Computed values

Formula  Symmetry  Case  Functional  Calculated band gap [eV]  experiment
Ir1 Ti4 Zn3  P4/mmm  on the lattice of Sc4IrZn3  r²SCAN  0.00  -
zincite (ZnO)  -  +1.6% biaxial strain in the (11-20) plane, other dimensions held  GGA-PBEsol  0.65  unstrained ZnO (wurtzite, P63mc): band gap = 3.2 eV
Al1 In1 N5 Sc3  R3m  -  r²SCAN  1.29  -
Ca1 Cd1 Mg2 O4  Cmmm  -3% biaxial strain in the (001) plane  PBEsol+D3(BJ)  2.24  -
Ag1 Ga1 Pd2  I4/mmm  -  HSE03+SOC  0.00  -
C2 Cu1 N2 S2  P-1  -  GW (G0W0@r2SCAN)  2.07  band gap = 1.3 eV (triclinic chain structure, powder, diffuse reflectance)
Ga2 Li2 Se3 Te1  C2  +1% biaxial strain in the (010) plane  r²SCAN  2.46  -
Cl2 Na4 O1  I4/mmm  -  HSE  3.48  -